{"formula": "BaIrSiO6", "sg": "P312", "case": "+6.75% shear strain between [0001] and [11-20]", "xc": "r2SCAN+rVV10", "calculated energy gap [eV]": 0.0}
{"formula": "Pt₂TiS₅Se", "sg": "#156", "case": "+1% equibiaxial strain in (0001)", "xc": "N12", "remark": "doubtful: the gap is so narrow that the bands may be crossed or inverted", "calculated energy gap [eV]": 0.1}
{"formula": "Ti₂HfSiO₈", "sg": "#59", "xc": "TPSS", "calculated energy gap [eV]": 1.8}
{"formula": "In3GaAs4", "sg": "I4/mmm", "case": "at 1.5 GPa", "xc": "DFT-HSE06", "calculated energy gap [eV]": 0.0, "experimental value": "In0.75Ga0.25As (alloy, F-43m) at ambient pressure: band gap = 0.57 eV (12 K, band-to-band photoluminescence peak)"}
{"formula": "PdS₆Br₂", "sg": "#2", "case": "+1% [001] uniaxial strain, lateral dimensions fixed", "xc": "DFT-HSE06", "calculated energy gap [eV]": 2.0}
{"formula": "ordered Zr₀.₅Hf₀.₅S₁.₇₅Se₀.₂₅", "sg": "#8", "xc": "DFT-r2SCAN", "calculated energy gap [eV]": 0.7}
{"formula": "niobium(V) oxide", "sg": "#2", "case": "under 12 GPa pressure", "xc": "rev-vdW-DF2", "calculated energy gap [eV]": 2.2, "experimental value": "Nb2O5 (phase not stated): band gap = 3.4 eV (n-type)"}
{"formula": "ordered CdSn₀.₅Si₀.₅As₂", "sg": "#42", "xc": "r2SCAN0", "remark": "doubtful: the run may have ended in a false, metastable or unconverged electronic or spin state", "calculated energy gap [eV]": 0.2}
{"formula": "Ni₃BaSi", "sg": "#129", "xc": "DFT-HSE06", "calculated energy gap [eV]": 0.0}
{"formula": "fluorine", "sg": "#64", "xc": "GW (G₀W₀@r2SCAN)", "calculated energy gap [eV]": 9.5}
{"formula": "In₂SSe₂", "sg": "#71", "xc": "WC", "calculated energy gap [eV]": 0.0}
{"formula": "TiSi2-type titanium digermanide", "xc": "HISS+SOC", "calculated energy gap [eV]": 0.0, "experimental value": "band gap = 0 eV (metallic, no gap)"}